DFT results

CsClO4 [I41/amd]; r2SCAN; volumetric mass density 3.46 g/cm³; formation energy with respect to competing phases 18 meV atom⁻¹; crystal binding energy relative to isolated atoms 2.97 eV/atom; vs measured: CsClO4 (phase not stated): density 3.327 g/cm³ (277 K, orthorhombic)
MnO [I-4m2], (213) surface; r2SCAN (remark: may be polar); surface energy σ 1.23 J/m^2
N1 Nb1 Zn1 [Amm2, no. 38]; r2SCAN; total magnetic moment per atom 0.00 μB/atom
Fe7 Ir1 Nb8 Sb8 [Imm2, no. 44]; PBEsol+DMFT at 600 K with a fixed double counting; magnetic-ion character at the poorer band edge in DMFT, set to 0 if gapless or if a wide band determines the gap 0.00 %
LiMn2Ga [Fm-3m], (110) surface; r2SCAN; surface energy σ 1.28 J/m^2
Co1 Ge1 Sn1 [P21, no. 4]; r2SCAN; formation enthalpy 0.00 eV/atom
Li3IrH6 [P-31m]; r2SCAN; volumetric mass density 3.54 g/cm³; formation energy with respect to competing phases -120 meV atom⁻¹; crystal binding energy relative to isolated atoms 3.12 eV/atom
Ba1 Ga1 In1 O4 [I-4, no. 82]; r²SCANh; atomic volume 17.3 A^3/atom
Ba2LaRuNb4O15 [P4/mbm]; r2SCAN; total magnetic moment per atom 0.00 μB/atom
Sr2Mn2AsP2H [Cmcm]; r2SCAN; total magnetic moment per atom 0.00 μB/atom
Li1 Lu1 O6 Sc1 Ta1 [Pm, no. 6]; r2SCAN; volumetric mass density 6.88 g/cm³; formation energy with respect to competing phases 17 meV atom⁻¹; crystal binding energy relative to isolated atoms 6.90 eV/atom
Cu1 Ni3 [I4/mmm, no. 139]; r2SCAN; formation enthalpy 0.04 eV/atom
LiCaP [P-62m]; LAK; formation enthalpy -1.14 eV/atom
rocksalt PbS; the RPA on the bulk modulus (on r²SCAN's orbitals); RPA bulk modulus 64 GPa; vs measured: bulk modulus 58.6 GPa (295 K, Voigt-Reuss-Hill average of measured elastic constants)
Cl4 Cu1 Ga1 [I-4, no. 82]; the RPA on formation and cohesion (on r²SCAN's orbitals); RPA formation energy -1.11 eV/atom; E_coh (RPA) 2.89 eV/atom
alluaudite Na2MnFe2(PO4)3; r²SCAN+U; atomic volume 11.1 A^3/atom
TiRuO4 [P21/c]; r²SCAN+U; maximum local magnetic moment 1.14 μB; net magnetization 0.00 T; energy of the lowest non-ferromagnetic order relative to the ferromagnetic state -104 meV per magnetic atom
Mo1 Nb1 S5 Zr1 [Cmcm, no. 63]; r²SCAN+rVV10; total magnetic moment per atom 0.00 μB/atom
In1 O4 V1 [P-1, no. 2]; r2SCAN; computed minimum vertical gap between the valence and conduction bands 2.54 eV
Te5 Ti4 [C2/c, no. 15]; r²SCAN+rVV10; total magnetic moment per atom 0.00 μB/atom
Mo1 Pt1 S4 [P42/mcm, no. 132]; r²SCAN+rVV10; formation enthalpy -0.43 eV/atom
NiAs-type FeS; r²SCAN+rVV10; maximum local magnetic moment 3.23 μB; net magnetization 0.00 T; energy of the lowest non-ferromagnetic order relative to the ferromagnetic state -147 meV per magnetic atom; vs measured: ordered moment 4 μB (NiAs type, for Fe)
F1 K3 O8 Ta2 Tc1 [Cmmm, no. 65]; r2SCAN; formation enthalpy -2.61 eV/atom
B24 C3 O2 [Cm, no. 8]; r²SCAN+rVV10; formation enthalpy -0.43 eV/atom